DFT results

Sb substituting for Ge (next to 2 Ni and 1 Pt) in Zr2PtNiGe4 (Pm) (1 in 16) was studied in optB86b-vdW, where its density of electronic states g(E) within roughly 0.4 eV on either side of the Fermi level equals 0.518 states/eV per atom.
Within DFT (r2SCAN), the neutral point defect v_W (next to 2 Ti and 6 W) in W7Ti (Im-3m, #229) (32-atom cell) is found to have a density of electronic states g(E) within roughly 0.4 eV on either side of the Fermi level of 0.559 states/eV per atom.
The point defect Pb_Al (site 6 of 6) in Al6Ga2N7P (P3m1, #156) (1 in 18) was studied in optPBE-vdW, where its density of electronic states g(E) within roughly 0.4 eV on either side of the Fermi level equals 0.059 states/eV per atom.
Within rMS-RPBEl, the neutral point defect v_Y (next to 4 Cu and 4 Pd) in Cu2PdY3 (P4/mmm, #123) (24-atom cell) is found to have a density of electronic states g(E) within roughly 0.4 eV on either side of the Fermi level of 0.713 states/eV per atom.
Ni substituting for Ir (site 2 of 2) in V3MnIr4 (Cmmm) (1 in 16) was studied in DFT (r2SCAN) (remark: doubtful), where its density of electronic states g(E) within roughly 0.4 eV on either side of the Fermi level equals 0.719 states/eV per atom, its DOS spin polarization near EF equals -21.92 %, its net magnetic moment of the simulation cell (spin only) equals 1.607 μ_B and its largest atomic spin magnetic moment equals 3.382 μ_B.
dolerophanite (Cu2SO5) was studied in DFT (PBEsol) (remark: doubtful: the moment doesn't fit the electron count, so bands are partly filled on this k-mesh), where its density of electronic states g(E) within roughly 0.4 eV on either side of the Fermi level equals 0.333 states/eV per atom, its DOS spin polarization near EF equals -26.76 % and its largest atomic spin magnetic moment equals 0.409 μ_B. Measurements on Cu2SO5 (C2/m) find an ordered moment of 0.86 μB (monoclinic dolerophanite, for Cu, 1.5 K, neutron powder diffraction).
TaNb2Mo3 (Cmmm) was studied in DFT (r2SCAN), where its density of electronic states g(E) within roughly 0.4 eV on either side of the Fermi level equals 0.741 states/eV per atom.
Within DFT (r2SCAN), the neutral point defect Ti_V in FeV3Ti2 (R-3m, #166) (24-atom cell) is found to have a density of electronic states g(E) within roughly 0.4 eV on either side of the Fermi level of 1.071 states/eV per atom.
Within hybrid DFT (HSE06), the neutral point defect Si_i in PdPt3Zr2Si4 (P-4m2, #115) (40-atom cell) is found to have a density of electronic states g(E) within roughly 0.4 eV on either side of the Fermi level of 0.307 states/eV per atom.
Ta6C5 (C2/m, #12) was studied in r²SCAN+rVV10, where its density of electronic states g(E) within roughly 0.4 eV on either side of the Fermi level equals 0.301 states/eV per atom.
Within DFT (PBEsol), a neutral Ta vacancy (site 1 of 3) in Ta5Mo4Fe (P4/mmm) (40-atom cell) is found to have a density of electronic states g(E) within roughly 0.4 eV on either side of the Fermi level of 0.751 states/eV per atom, a DOS spin polarization near EF of 7.10 % and a largest atomic spin magnetic moment of 0.939 μ_B.
Within hybrid DFT (HSE06), the point defect Fe_In in rock-salt InP (25% Fe) is found to have a density of electronic states g(E) within roughly 0.4 eV on either side of the Fermi level of 0.336 states/eV per atom, a DOS spin polarization near EF of 13.26 %, a net magnetic moment of the simulation cell (spin only) of 4.365 μ_B and a largest atomic spin magnetic moment of 3.754 μ_B.
The point defect Ni_Al in C11b AlCr2 (11.1% Ni) was studied in DFT (PBEsol), where its density of electronic states g(E) within roughly 0.4 eV on either side of the Fermi level equals 0.839 states/eV per atom.
Within hybrid DFT (HSE06), Ge substituting for Sb (4-fold site) in Sr2Ir4InSb3 (C222) (1 in 9) is found to have a density of electronic states g(E) within roughly 0.4 eV on either side of the Fermi level of 0.415 states/eV per atom.
FeZr6Si2 (P31m, #157) was studied in DFT (r2SCAN), where its density of electronic states g(E) within roughly 0.4 eV on either side of the Fermi level equals 1.002 states/eV per atom.
Within DFT (r2SCAN), the neutral point defect He_i in CdNi4Lu (F-43m, #216) (24-atom cell) is found to have a density of electronic states g(E) within roughly 0.4 eV on either side of the Fermi level of 0.752 states/eV per atom.
Within r²SCAN+rVV10, the neutral point defect H_i in D03-ordered AlFe3 (32-atom cell) is found to have a density of electronic states g(E) within roughly 0.4 eV on either side of the Fermi level of 0.725 states/eV per atom, a DOS spin polarization near EF of -53.57 %, a net magnetic moment of the simulation cell (spin only) of 58.77 μ_B and a largest atomic spin magnetic moment of 2.685 μ_B.
Within DFT (r2SCAN), the point defect Ga_Pb in Pb3La5S (P63/mcm, #193) (1 in 12) is found to have a density of electronic states g(E) within roughly 0.4 eV on either side of the Fermi level of 0.631 states/eV per atom.
The point defect Au_Pt in L12 Pt3Ti (1 in 24) was studied in HISS, where its density of electronic states g(E) within roughly 0.4 eV on either side of the Fermi level equals 0.456 states/eV per atom.
Within r²SCAN+D3(BJ), the neutral point defect v_O in CuSr2O2Cl2 (I4/mmm, #139) (35-atom cell) is found to have a density of electronic states g(E) within roughly 0.4 eV on either side of the Fermi level of 0.096 states/eV per atom.
Within DFT (r2SCAN), the point defect Rh_Mo in MoP2 (Cmc21, #36) (1 in 12) (remark: doubtful: the average over energy may be far from the value at the Fermi level itself, and can even change the other way) is found to have a density of electronic states g(E) within roughly 0.4 eV on either side of the Fermi level of 0.178 states/eV per atom.
Within r²SCAN+D3(BJ)-ATM, a neutral Rh vacancy in PdRhSe3 (R-3) (30-atom cell) is found to have a density of electronic states g(E) within roughly 0.4 eV on either side of the Fermi level of 0.484 states/eV per atom.
Within hybrid DFT (HSE06), Mo substituting for Al in Ti2AlN (P63/mmc) (1 in 8) is found to have a density of electronic states g(E) within roughly 0.4 eV on either side of the Fermi level of 0.311 states/eV per atom.
Within DFT-LDA, Sb substituting for Bi in Zr4Bi3 (I-43d) (1 in 12) is found to have a density of electronic states g(E) within roughly 0.4 eV on either side of the Fermi level of 0.818 states/eV per atom.